Q: What does MACE-MPA-0 (machine-learned potential) give for Ga₃BN₃As in P3m1 (remark: without LO-TO splitting)?
A: The highest phonon wavenumber at q = 0 (without LO–TO splitting) is 712 cm⁻¹.

Task: estimate the GGA-PBEsol result for CaZn₂As₂ in P3̄m1 (-3% biaxial strain in the (0001) plane) (remark: without LO-TO splitting).
Answer: highest phonon wavenumber at q = 0 (without LO–TO splitting) 227 cm⁻¹

Task: estimate the HSE06 hybrid DFT result for β-hafnium molybdate in C2/c (-3% uniaxial strain along [100]) (remark: without LO-TO splitting).
Answer: highest phonon wavenumber at q = 0 (without LO–TO splitting) 1080 cm⁻¹

Q: What does SevenNet-l3i5 (machine-learned potential) give for BaLaSc2O6 in Fm-3m (remark: without LO-TO splitting)?
A: The highest phonon wavenumber at q = 0 (without LO–TO splitting) is 745 cm⁻¹.

Q: What does GGA-PBEsol give for MgPd2Al in Fm-3m (remark: without LO-TO splitting)?
A: The highest phonon wavenumber at q = 0 (without LO–TO splitting) is 307 cm⁻¹.

Task: estimate the SevenNet-0+D3(BJ) (machine-learned potential) result for WSSe in P6̄m2 (+3.6% shear strain between [1-100] and [0001]) (remark: without LO-TO splitting).
Answer: highest phonon wavenumber at q = 0 (without LO–TO splitting) 400 cm⁻¹
Experiment gives WSSe (P3m1) a highest zone-centre phonon of 422 cm⁻¹ (film, 1 layer, 10 K, Raman).

Task: estimate the SevenNet-0+D3(BJ) (machine-learned potential) result for Sr₂ScBiO₆ in R3̄ (remark: without LO-TO splitting).
Answer: highest phonon wavenumber at q = 0 (without LO–TO splitting) 678 cm⁻¹

Task: estimate the HSE06 hybrid DFT result for PbBi2HfO6 in R3 (remark: doubtful: two programs disagree under PBEsol; without LO-TO splitting).
Answer: highest phonon wavenumber at q = 0 (without LO–TO splitting) 626 cm⁻¹

Q: What does rVV10 give for HRhSe2 in Pmn21 (remark: without LO-TO splitting)?
A: The highest phonon wavenumber at q = 0 (without LO–TO splitting) is 2178 cm⁻¹.

Task: estimate the GGA-PBEsol result for PdCo8 in I4/mmm (+2% biaxial strain in the (001) plane) (remark: without LO-TO splitting).
Answer: highest phonon wavenumber at q = 0 (without LO–TO splitting) 271 cm⁻¹

Q: What does HSEsol give for L21 MnFe2Ga in Fm-3m (remark: not the ground state; doubtful; without LO-TO splitting)?
A: The highest phonon wavenumber at q = 0 (without LO–TO splitting) is 208 cm⁻¹.

Q: What does r2SCAN+D3(BJ) give for Bi₃AsO₄F₄ in P1 (remark: without LO-TO splitting)?
A: The highest phonon wavenumber at q = 0 (without LO–TO splitting) is 745 cm⁻¹.

Task: estimate the HSE06 hybrid DFT result for chalcopyrite CuGaTe2 in I-42d (+2% uniaxial strain along [100]) (remark: without LO-TO splitting).
Answer: highest phonon wavenumber at q = 0 (without LO–TO splitting) 208 cm⁻¹

Q: What does PET-OMAD-S (machine-learned potential) give for ZnCd₄S₂Se₃ in R3m (+2% biaxial strain in the (0001) plane) (remark: without LO-TO splitting)?
A: The highest phonon wavenumber at q = 0 (without LO–TO splitting) is 285 cm⁻¹.

Task: estimate the GGA-PBEsol result for NiAs-type IrSb (+3.6% uniaxial strain along [1-100], other dimensions held) (remark: without LO-TO splitting).
Answer: highest phonon wavenumber at q = 0 (without LO–TO splitting) 173 cm⁻¹

Task: estimate the HSE06 hybrid DFT result for Ta₂MoAu in Fm3̄m (remark: without LO-TO splitting).
Answer: highest phonon wavenumber at q = 0 (without LO–TO splitting) 210 cm⁻¹